DFT results

rutile OsO2 by LAK → cell volume per atom 11.2 A^3/atom [measured: volume 10.75 Å³/atom (diffraction)]
Y-123 (Ba2YCu3O7) by revTPSS → cell volume per atom 13.2 A^3/atom [measured: volume 13.28 Å³/atom (diffraction)]
AlB2-type YB2 by revTPSS → cell volume per atom 11.9 A^3/atom [measured: volume 11.98 Å³/atom (diffraction)]
scheelite-type PbWO4 (I4_1/a, No. 88) by PET-MAD (a learned potential that was trained on r²SCAN), at its own relaxed structure and not DFT's → cell volume per atom 15.0 A^3/atom [measured: volume 14.91 Å³/atom (1 K, diffraction)]
Mn2O3 (Pbca, No. 61) by revPBE+D3 (remark: D3 may have made this false) → cell volume per atom 10.5 A^3/atom [measured: volume 10.43 Å³/atom (diffraction)]
Be3Al2Si6O18 (P6/mcc) by r²SCANh → cell volume per atom 11.6 A^3/atom [measured: volume 11.63 Å³/atom (diffraction)]
δ-Ni2Si by optB86b-vdW → cell volume per atom 10.9 A^3/atom [measured: volume 10.87 Å³/atom (diffraction)]
Nb5Ga3 (I4/mcm) by r2SCAN meta-GGA → cell volume per atom 16.8 A^3/atom [measured: volume 16.78 Å³/atom (diffraction)]
RbCu2VS4 (Ama2) by r²SCAN+D3 → cell volume per atom 22.0 A^3/atom [measured: volume 22.71 Å³/atom (293 K, diffraction)]
Rb4Ge(P2S6)2 (C2/c, No. 15) by GGA-PBEsol → cell volume per atom 27.4 A^3/atom [measured: volume 27.35 Å³/atom (293 K, diffraction)]
cubic CoO (Fm-3m, No. 225) by r²SCAN+D3 (remark: D3 may have made this false) → cell volume per atom 9.6 A^3/atom [measured: volume 9.65 Å³/atom (diffraction)]
EuPd2Si2 (I4/mmm, No. 139) by RPBE → cell volume per atom 18.5 A^3/atom
rock-salt BaO (Fm-3m) by revTPSS → cell volume per atom 21.3 A^3/atom
alpha-SeO2 by optB86b-vdW → cell volume per atom 14.7 A^3/atom [measured: volume 14.65 Å³/atom (173 K, diffraction)]
Yb (Fm-3m, No. 225) by revPBE+D3 → cell volume per atom 33.1 A^3/atom [measured: Yb (P63/mmc): volume 41.63 Å³/atom (diffraction)]
Ti2CS MAX phase by RPBE → cell volume per atom 12.8 A^3/atom [measured: volume 12.49 Å³/atom (diffraction)]
hexagonal Pd2Ge by HSE06 hybrid DFT → cell volume per atom 14.9 A^3/atom
CsCl-type YAg by MS2 → cell volume per atom 23.6 A^3/atom [measured: volume 23.52 Å³/atom (diffraction)]
monoclinic BiMnO3 (C2/c, No. 15) by vdW-DF3-opt2 → cell volume per atom 12.1 A^3/atom
enargite-type Cu3PS4 by OFR2 → cell volume per atom 16.9 A^3/atom [measured: volume 17.52 Å³/atom (diffraction)]
weissbergite (TlSbS2) (P-1, No. 2) by rVV10 → cell volume per atom 28.0 A^3/atom [measured: volume 26.66 Å³/atom (diffraction)]
CeVO4 (I41/amd) by r²SCAN+D3 → cell volume per atom 14.6 A^3/atom [measured: volume 14.73 Å³/atom (diffraction)]
GdPt (Pnma, No. 62) by BEEF-vdW → cell volume per atom 23.5 A^3/atom [measured: volume 22.25 Å³/atom (diffraction)]
BaMnO3 (P6_3mc, No. 186) by GGA-PBE → cell volume per atom 13.9 A^3/atom [measured: BaMnO3 (P63/mmc): volume 13.54 Å³/atom (diffraction)]
NaSc(SeO3)2 (Pnma, No. 62) by RPBE → cell volume per atom 16.0 A^3/atom [measured: volume 14.24 Å³/atom (298 K, diffraction)]
MAX-phase Cr2AlC by PBE0 → cell volume per atom 11.5 A^3/atom
dolomite CaMg(CO3)2 by PBE0 → cell volume per atom 10.7 A^3/atom [measured: volume 10.69 Å³/atom (diffraction)]
alpha-Co2Si by rVV10 → cell volume per atom 10.8 A^3/atom [measured: volume 10.89 Å³/atom (diffraction)]
Pd3Si (Pnma) by rVV10 → cell volume per atom 15.2 A^3/atom
A15 V3Ir (Pm-3n, No. 223) by RPBE → cell volume per atom 13.9 A^3/atom [measured: volume 13.70 Å³/atom (diffraction)]
Ti5Si3 (P63/mcm) by PET-OMat (a learned potential that was trained on PBE), at its own relaxed structure and not DFT's → cell volume per atom 15.5 A^3/atom [measured: volume 15.57 Å³/atom (diffraction)]
Cs3Bi2I6Cl3 (P-3m1, No. 164) by DFT-LDA → cell volume per atom 38.7 A^3/atom